crystal  space group  experiment  functional  result
AlGe2Se  P-3m1  -  r2SCAN+rVV10  magnetic moment per atom 0.0 μB/atom
potassium metathioborate  R-3c  -  r2SCAN+rVV10  theoretical density 1.97 g/cm^3; decomposition energy ΔEd (compound minus competing phases) -43 meV per atom; atomization energy per atom 4.36 eV per atom
HgTi2Si2N5  P-3m1  -  r2SCAN+rVV10  theoretical density 6.10 g/cm^3; atomization energy per atom 5.79 eV per atom; electronic density of states at the Fermi level N(EF) 0.149 per eV per atom
KHg2  Imma  -  r2SCAN, from the optical spectrum  intraband plasma frequency 4.23 eV
Li15Cu8Si8  R-3m  -  DFT (r2SCAN)  calculated Eg 0.0 eV
ZnSc2S4  Fd-3m  -  an optimally tuned hybrid (PBE-based, with a spin-orbit correction)  calculated smallest vertical gap minus fundamental gap at the optimally tuned hybrid level 0.00 eV
Ta3NbC2S4  P3m1  -  DFT (r2SCAN)  vF (rms) 6.16 10⁵ m/s; r2SCAN mean in-plane plasma frequency ωp,∥ 4.85 eV
SnSbSF3  P1  -  r2SCAN with independent particles and HSE06's gap  ε∞ (IPA) 4.29; Abbe number 14.6; difference in optical absorption threshold between polarizations 0.55 eV; theoretical maximum solar cell efficiency for a film 500 nm thick 1.1 %; α at λ = 589 nm 0.00 per μm
LiCaSb  Pnma  -  a calculation of effective masses (r2SCAN on HSE06+D3's structure, without spin-orbit coupling)  lowest hole effective mass in any crystal direction 0.13 m_0; hole effective mass in the heaviest direction 0.61 m_0; separation ΔE between the top valence band and the next lower band at the hole band edge 0.24 eV; minimum interband spacing to the next-higher band over near-edge electron states 0.00 eV; smallest separation ΔE_min to the next band for near-edge hole states 0.17 eV; larger of the average electron and hole effective masses in r2SCAN 0.47 m_0
Cu2GaCrO4  P-3m1  CuGa0.5Cr0.5O2 (alloy, rhombohedral delafossite, R-3m): optical gap = 3.13 eV (film, 300 K, UV-Vis transmittance)  hybrid DFT (HSE06)  calculated Eg 2.9 eV
MgGe2Se2  P-3m1  -  r2SCAN+rVV10  theoretical density 4.63 g/cm^3; decomposition energy ΔEd (compound minus competing phases) 13 meV per atom; atomization energy per atom 3.75 eV per atom
SrInAl  Pnma  -  DFT (r2SCAN)  volume 27 Å³/atom